HSEsol predicts that Ag₂PdBr₆ in Pnnm has an E_form of -0.38 eV/atom.

r2SCAN meta-GGA gives Dy2RhAu in Fm-3m an E_form of -0.91 eV/atom.

r2SCAN+rVV10 gives CaLaNS in Pnma a crystal density of 4.51 g cm⁻³, an energy above the convex hull of competing phases of 68 meV atom⁻¹ and a cohesive energy per atom of 5.55 eV/atom.

r2SCAN meta-GGA predicts that 2H-LiNbS₂ in P6₃/mmc has a cell volume per atom of 15.9 Å³/atom. In the lab, it shows a volume of 15.49 Å³/atom (diffraction).

r2SCAN meta-GGA gives CoHfN in P4/nmm a cell volume per atom of 11.7 Å³/atom.

HSE06 hybrid DFT gives MgGa₂GeN₄ in I4̄2m a bulk modulus calculated with the HSE06 hybrid functional of 184 GPa, a shear modulus (HSE06) of 102 GPa and an elastic modulus E at the HSE06 level of 258 GPa.

r2SCAN meta-GGA gives YbZnIn in P6₃/mmc a magnetization M of 0.00 μB per atom.

r2SCAN meta-GGA gives ScTi₃B₅O in Cmcm (spin-restricted) an elastic shear modulus of 211 GPa and an E of 485 GPa.

HSEsol predicts that Li2CdSiS4 in Pc has an E_form of -1.10 eV/atom.

r2SCAN+U fit to orders, Monte Carlo predicts that Mn₇SiO₁₂ in P4₂/nmc (transition: Curie) has a TC (energy-mapping method) of 270 K.

r2SCAN meta-GGA gives Sr₂Cu₃O₄Cl₂ in I4/mmm an elastic shear modulus of 32 GPa and an E of 83 GPa.

r2SCAN+rVV10 predicts that PbCdO3 in R-3 has a bulk elastic modulus of 135 GPa.

r2SCAN meta-GGA gives ZrCo₃BeB in P6/mmm a crystal density of 7.40 g cm⁻³, an energy above the convex hull of competing phases of 29 meV atom⁻¹, a cohesive energy per atom of 5.35 eV/atom and an electronic density of states at the Fermi level N(EF) of 0.45 per eV per atom.

r2SCANh gives orthorhombic perovskite potassium metaniobate a cell volume per atom of 12.9 Å³/atom. In experiments on it, the volume is 12.94 Å³/atom (diffraction).

r2SCAN meta-GGA predicts that ZrOsP in P6̄2m has a crystal density of 11.27 g cm⁻³, an energy above the convex hull of competing phases of 26 meV atom⁻¹, a cohesive energy per atom of 6.74 eV/atom and an electronic density of states at the Fermi level N(EF) of 0.67 per eV per atom.

r2SCAN+U predicts that Fe2O(AsO4) in P21/c has a cell volume per atom of 13.3 Å³/atom.

r2SCAN+rVV10 gives AcRhTe in P2₁3 a cell volume per atom of 27.6 Å³/atom.

DFT (PBE) gives NiBe₂Al in Fm3̄m a cell volume per atom of 10.1 Å³/atom.

r2SCAN+rVV10 gives AgPaSe₃ in Cmcm a cell volume per atom of 24.0 Å³/atom.

r2SCAN meta-GGA predicts that Bh CoPt in P-6m2 has a largest local moment of 2.15 μ_B, a magnetic polarization J of 1.03 T, an absolute spin polarisation at the Fermi level of 64 % and an E(lowest non-FM order) − E(FM) of 137 meV per magnetic atom. As measured, CoPt (CuAuI type, P4/mmm) has an ordered moment of 1.6 μB (for Co, atomically ordered). As measured, CoPt (L1_0, P4/mmm) has a saturation magnetisation of 1.01 T.

DFT (PBE) gives LaRuP in P4/nmm an E_form of -1.02 eV/atom.

HSE06 hybrid DFT gives LaLu(BO₃)₂ in R3̄ an E_form of -3.20 eV/atom.

PBEsol+U+V gives CsFeO₂ in P6₃mc (element: Fe) an average U value from linear response theory of 6.70 eV, a mean linear-response V (metal–ligand) of 1.84 eV and a fraction of d character at the top of the valence band in PBEsol+U+V of 8 %.

HSE06 hybrid DFT predicts that BaSrLu₂O₅ in P4/mmm has a magnetization M of 0.00 μB per atom.

r2SCAN meta-GGA gives copper manganite in P4₁22 a cell volume per atom of 10.4 Å³/atom. As measured, CuMn2O4 (Fd-3m) has a volume of 10.25 Å³/atom (diffraction).

HSE06 hybrid DFT gives Nd₂Ta₂O₇Cl₂ in C2/m (remark: 4f moments left out) a magnetization M of 0.00 μB per atom.

r2SCAN meta-GGA predicts that YFe2Co3 in P6/mmm has a crystal density of 7.38 g cm⁻³, an energy above the convex hull of competing phases of 38 meV atom⁻¹, a cohesive energy per atom of 4.74 eV/atom and an electronic density of states at the Fermi level N(EF) of 0.46 per eV per atom.

r2SCAN meta-GGA predicts that LiMg2AlO4 in Fmmm has a crystal density of 3.53 g cm⁻³, an energy above the convex hull of competing phases of 29 meV atom⁻¹ and a cohesive energy per atom of 5.44 eV/atom.

r2SCAN meta-GGA gives double half-Heusler Ti₂FeNiSb₂ in I4̄2d a cell volume per atom of 16.9 Å³/atom.

r2SCAN+rVV10 predicts that CaMn₂O₄ in Ama2 has a largest local moment of 3.19 μ_B, a magnetic polarization J of 0.00 T and an E(lowest non-FM order) − E(FM) of -42 meV per magnetic atom. As measured, CaMn2O4 (orthorhombic, Pbcm) has an ordered moment of 3.6 μB (for Mn, 4.2 K).

r2SCAN+U predicts that Fe₂Sc₃Al₃O₁₂ in Ia3̄d has a cell volume per atom of 10.4 Å³/atom.

r2SCAN meta-GGA gives SrCm₂HfO₆ in P2₁/c an E_form of -3.48 eV/atom.